DFT results

compound, symmetry, expt., theory, remark, volume [Å³ per atom]
alpha-Sb₂Te₃, -, volume = 31.24 Å³/atom (diffraction), revPBE, it relaxed far from the starting structure, 46.0
Fe2As, P4/nmm, volume = 13.10 Å³/atom (diffraction), r2SCAN meta-GGA, -, 14.0
ceria (CeO2), Fm-3m, volume = 13.20 Å³/atom (diffraction), BLYP, -, 14.1
K₂Mo₃O₁₀ (potassium molybdenum oxide), "C2/c, #15", volume = 16.02 Å³/atom (diffraction), r2SCANh, -, 16.2
K₄Ge(P₂S₆)₂, "C2/c, #15", "volume = 25.91 Å³/atom (293 K, diffraction)", MS2, -, 27.2
TlPbI₃ (thallium lead iodide), "Cmcm, #63", volume = 40.81 Å³/atom (diffraction), r2SCAN meta-GGA, -, 42.2
Bi3(TeO6)(BO3), P63, "volume = 13.97 Å³/atom (293 K, diffraction)", RPBE, -, 15.4
intermetallic MnNi, "P4/mmm, #123", volume = 11.89 Å³/atom (diffraction), HSE06 hybrid DFT, -, 13.0
orthorhombic SiP, Cmc21, "volume = 20.64 Å³/atom (293 K, diffraction)", r2SCAN0, -, 21.8
alpha-Na₃AlF₆, -, volume = 11.72 Å³/atom (diffraction), HSE06 hybrid DFT, -, 11.8
CsCl-type IrAl, -, -, r2SCAN meta-GGA, -, 13.4
Ca4Al6WO16, I-43m, volume = 14.85 Å³/atom (diffraction), r2SCANh, -, 15.1
cubic ZrO₂, -, volume = 10.99 Å³/atom (diffraction), r2SCAN0, -, 10.8
Pb4FeSb6S14, P21/c, volume = 23.81 Å³/atom (diffraction), PBE+U, it relaxed far from the starting structure, 25.6
InBr₃ (indium bromide), "C2/m, #12", volume = 30.33 Å³/atom (diffraction), rev-vdW-DF2, -, 31.4
Ti₂AlN MAX phase, -, -, HSEsol, -, 12.6
rock-salt KBr, -, volume = 35.94 Å³/atom (diffraction), rev-vdW-DF2, -, 35.4
cubic TlMnCl₃, -, -, DFT (PBEsol), -, 23.7
TbPO₄, "I4₁/amd, #141", volume = 12.18 Å³/atom (diffraction), r2SCAN meta-GGA, -, 12.1
Sr2Si5N8, Pmn21, -, HSE06 hybrid DFT, -, 12.1
intermetallic YCu₂, "Imma, #74", volume = 18.07 Å³/atom (diffraction), revTPSS, -, 17.2
delafossite AgGaO₂, "R3̄m, #166", "AgGaO2 (Pna21): volume = 13.59 Å³/atom (293 K, diffraction)", BEEF-vdW, -, 12.8
intermetallic ScCu₂, "I4/mmm, #139", -, DFT (PBE), -, 15.3
LuCd₄O(BO₃)₃, "Cm, #8", "volume = 11.77 Å³/atom (293 K, diffraction)", r2SCAN+D4, -, 11.6
filled skutterudite EuRu₄Sb₁₂, -, -, r2SCAN+D3, -, 23.6
intermetallic NbPt₃, "P2₁/m, #11", volume = 15.35 Å³/atom (diffraction), DFT (PBE), -, 15.9
Cs₂ZnGe₃S₈, "P2₁/c, #14", "volume = 27.55 Å³/atom (293 K, diffraction)", BEEF-vdW, it relaxed far from the starting structure, 30.5
Ba₆SbB₃S₁₂, "P2₁/c, #14", "volume = 25.59 Å³/atom (293 K, diffraction)", vdW-DF3-opt2, -, 25.0
Cs3Sb2I9, P-3m1, volume = 46.04 Å³/atom (diffraction), HSE06+D3, -, 43.4
KAl₃(SO₄)₂(OH)₆, "R3̄m, #166", volume = 9.42 Å³/atom (diffraction), r2SCAN0, -, 9.2
InTe-II, -, volume = 29.22 Å³/atom (diffraction), rVV10, -, 32.0
Zr₂InC MAX phase, "P6₃/mmc, #194", -, vdW-DF3-opt2, -, 18.2